{"formula": "Sn3S4Se2", "sg": "#164", "xc": "B3LYP", "computed smallest direct gap [eV]": 2.274}
{"formula": "SnHf3O8", "sg": "#215", "case": "under 10 GPa pressure", "xc": "HSE06@PBE", "computed smallest direct gap [eV]": 6.088}
{"formula": "Al5InN6", "sg": "P-3m1", "case": "+5.4% shear strain between [1-100] and [0001]", "xc": "r2SCANh", "computed smallest direct gap [eV]": 4.746}
{"formula": "w-BN", "case": "ε_biax = -3% in the (0001) plane", "xc": "PBE0@PBE", "computed smallest direct gap [eV]": 10.28, "measured": "BN (hexagonal (layered), P63/mmc): smallest direct gap 6.42 eV (film, 300 K, photocurrent excitation spectroscopy)"}